First-principles data

HSE03 gives SnCsH (P2$_{1}$/m) a calculated band gap of 0.86 eV.
HSE12 predicts that CCl$_{3}$F$_{3}$Si (C2/m) has a calculated smallest direct gap of 8.399 eV.
In experiments on Pb2ScNbO6 (alloy, Pm-3m), the band gap is 3.2 eV (optical absorption edge). PBEsol predicts that cubic Pb2ScNbO6 (Fm-3m) has a calculated band gap of 2.52 eV.
PBEsol gives Be2Mg5S4Se3 (R3m) a volume of 21.4 Å³ per atom.
r2SCAN gives PbCuPd$_{2}$ (Pmmn) a density of 12.28 g/cm³, a mean distance to the nearest neighbour of 2.738 Å, a lattice constant a of 4.654 Å, a lattice constant b of 5.735 Å, a lattice constant c of 4.900 Å and a mean distance from the Pb site to its 12 nearest neighbours of 2.867 Å.
PBEsol gives Ag2ZnSiS4 (Pc) a volume of 20.2 Å³ per atom.
PBEsol gives Cs2CaMn2Te4 (C2/m) (remark: not the ground state) a largest spin moment on one atom of 4.088 μB.
mBEEF gives W$_{5}$HfTa$_{4}$ (P4/mmm) a volume of 16.5 Å³ per atom.